B-Ta2O5 (C2/c, no. 15), (001) in-plane biaxial strain of -1.2% | r2SCAN | V/N: 11.9 Å³/atom [experiment: unstrained Ta2O5 (Pmmm): volume 12.73 Å³/atom (diffraction)]
BiLiO3 (R3c, no. 161), constrained to the LiNbO3 lattice | MACE-MPA-0 (machine-learned potential) | lowest zone-centre optic mode frequency (negative when imaginary): 136.3 cm^-1
Bi2SSeTe, 2D form | PBE+SOC | hole effective mass mh* harmonically averaged over directions: 0.114 m_0
BiAgRbCsCl6 (F-43m, no. 216) | r2SCAN | formation energy per atom: -1.55 eV atom⁻¹
RuPtGeSi (Pmc21, no. 26) | PBE | V/N: 15.1 Å³/atom
V2TaNbO8 (Pm, no. 6), (001) in-plane biaxial strain of +1.5% | MACE-MPA-0 (machine-learned potential) | V/N: 11.8 Å³/atom
cubic diamond (C), -3% biaxial strain parallel to (001), zero out-of-plane strain | GW (G0W0@PBE) | calculated bandgap: 5.31 eV [experiment: unstrained C (diamond II, Fd-3m): band gap 5.47 eV]
CdCa6Sr (P4/mmm, no. 123), +1.6% biaxial strain parallel to (001), zero out-of-plane strain | PET-OMat-S (machine-learned potential) (remark: doubtful: it relaxed to a cell whose proportions differ from the given one's by over 8%) | E_strain: 2.228 meV/atom | mean biaxial stress (tension positive): 0.554 GPa
ZrNiO3 (R3c, no. 161) | SevenNet-l3i5 (machine-learned potential) | compression modulus: 163 GPa
Al2Ga2P3As (Amm2, no. 38), [001], [010] shear strain component = +5.4% | PBEsol | average nearest-neighbour interatomic distance: 2.358 Å | shortest As nearest-neighbour distance: 2.407 Å | maximum distance from As to its first-shell neighbors: 2.456 Å
NbTa2Hf2C5 (R-3m, no. 166) | PBEsol | V/N: 11.4 Å³/atom
TaNbCN (Pmm2), +2% uniaxial strain along [010] | r2SCAN | calculated bandgap: 0.00 eV
TiHfMg2O6 (Pmm2, no. 25) | MACE-MPA-0 (machine-learned potential) (remark: without LO-TO splitting) | highest Γ-point phonon frequency: 863 cm^-1
AsSb3Se3Te3 (Cm, no. 8) | PBE+D3(BJ) (remark: doubtful: the gap is so narrow that the bands may be crossed or inverted) | calculated direct band gap: 0.304 eV
AlB2As3 (P-6m2, no. 187) | LDA | calculated bandgap: 0.00 eV
InGa3N4 (C2/m, no. 12), constrained to the Sc3InN4 lattice | PBE | average nearest-neighbour interatomic distance: 2.061 Å | ⟨dNN⟩ (Ga site, 6-fold coordination): 2.278 Å